Computed values

We ran DFT-HSE06 on AgInTe2 (Pmc21) and found that its average volume per atom is 34 Å^3/atom. In experiments on AgInTe2 (I-42d), the volume is 33.02 Å³/atom (diffraction). We ran DFT-r2SCAN on NaMgBN₂ (I4̄m2) (remark: without LO-TO splitting) and found that its highest phonon wavenumber at q = 0 (without LO–TO splitting) is 1782 cm-1. When SrPtIn₄ (Cmcm) is calculated with DFT-r2SCAN, the total solar absorptance of a smooth, flat surface is 31 %, the localized surface plasmon resonance quality factor −ε1/ε2 at 300 nm is 0.62, the reflectivity R(λ = 300 nm) is 54 % and the daylight transmittance at a film thickness of 10 nm is 23 %. When TbB₂C₂ (P4/mbm) (element: Tb) is calculated with PBEsol, harmonic, the 1D u_rms (Tb, 298 K, PBEsol) is 0.060 Å. We ran vdW-DF-cx on LiNbTeO6 (P3) and found that its total magnetic moment per atom is 0.0 μ_B/atom. When Hg₆Nb₆O₁₉Se₂ (I4₁/amd) is calculated with DFT-r2SCAN, the E_form is -2.0 eV atom⁻¹. When BaGaO(BO₃) (P3) is calculated with DFT-PBEsol, the crystallographic density Dx is 4.83 g cm⁻³. When CaPbF₄ (Fd3̄m) is calculated with DFT-HSE06, the total (electronic + ionic) dielectric constant is 18. We ran DFT-r2SCAN on Ba₂CuAsF₂ (R3m) and found that its average volume per atom is 22 Å^3/atom. When Ti₃Sn₄Ge₂F₂₄ (C2) is calculated with rev-vdW-DF2, the E_form is -2.9 eV atom⁻¹. We ran r²SCAN+rVV10 on SbBr2F (Cm) and found that its min ω_opt(Γ) is 65 cm-1 and its frequency of the highest optical mode at the Γ point (LO–TO splitting included) is 485 cm-1. When Cu2Sn3S7 (P63) is calculated with DFT-r2SCAN, the E_form is -0.4 eV atom⁻¹. When PrBr (P6₃/mmc) is calculated with r²SCAN+rVV10, the average volume per atom is 28 Å^3/atom. When InBr₂ (Pnna) is calculated with DFT-HSE06, the computed Eg is 2.8 eV. We ran DFT-PBEsol on Ti₂TcAg (P4/mmm) and found that its logarithmic average phonon frequency ω_log is 18.4 meV, its clean-limit London penetration depth is 51 nm, its ξ_clean is 167 nm, its superconducting gap anisotropy on the Fermi surface is 51 % and its product λ⟨ω²⟩ of EPC constant and mean square phonon frequency is 263 meV². We ran r²SCAN+rVV10 on KInCl (P4/nmm) and found that its crystallographic density Dx is 3.35 g cm⁻³, its energy relative to competing phases is 233 meV/atom, its crystal binding energy relative to isolated atoms is 2.92 eV atom⁻¹ and its density of states at the Fermi level is 0.26 per eV per atom. We ran the Bethe-Salpeter equation (on r²SCAN's bands) on Ge₂ICl₇ (R3) and found that its Eb^BSE (lowest singlet exciton) is 1.916 eV, its energy offset ΔE of the lowest optically bright exciton from the lowest singlet state is 1061 meV, its total oscillator strength of the lowest bright exciton is 0.38 per nm³, its first bright exciton's oscillator strength in its most strongly absorbed polarisation is 0.6 per nm³ and its exciton singlet–triplet splitting is 477.7 meV. When tetragonal spinel LiZnNbO₄ is calculated with at 0 K, r²SCAN, the largest clamped electro-optic coefficient is 0.46 pm/V, the clamped (n³r)_max is 4.0 pm/V and the maximum clamped n³r/ε (ε along the applied field) is 0.28 pm/V. When LiWO3(OH)·H2O (Pc) is calculated with r²SCAN+rVV10, the crystallographic density Dx is 4.51 g cm⁻³, the energy relative to competing phases is 37 meV/atom and the crystal binding energy relative to isolated atoms is 4.89 eV atom⁻¹. We ran DFT-HSE06 on Mg4Nb2O9 (P-3c1) and found that its average volume per atom is 11 Å^3/atom. When it is measured, the volume is 10.79 Å³/atom (diffraction). When Ba₂Cd (I4/mmm) (wavelength: 633, thickness: 10) is calculated with r²SCAN, for the best-conducting or the mean polarisation, the lowest plasmon energy for the most conductive or the average polarisation is 7.37 eV. We ran DFT-r2SCAN on TlPb₂Nb₃O₁₀ (P3m1) and found that its effective mass of electrons is 0.84 m_0. We ran DFT-r2SCAN on CuAu2Sn3Sb3 (R3m) and found that its ⟨σ_abs⟩/V over the 700–1350 nm band for a small sphere in H₂O is 2.3 μm² per μm³ and its ⟨σ_abs⟩/V over the 400–700 nm band for a small sphere in H₂O is 7.9 μm² per μm³. When Ba₇Ga₂(PO₄)₆ (R3) is calculated with DFT-r2SCAN, the E_form is -2.9 eV atom⁻¹.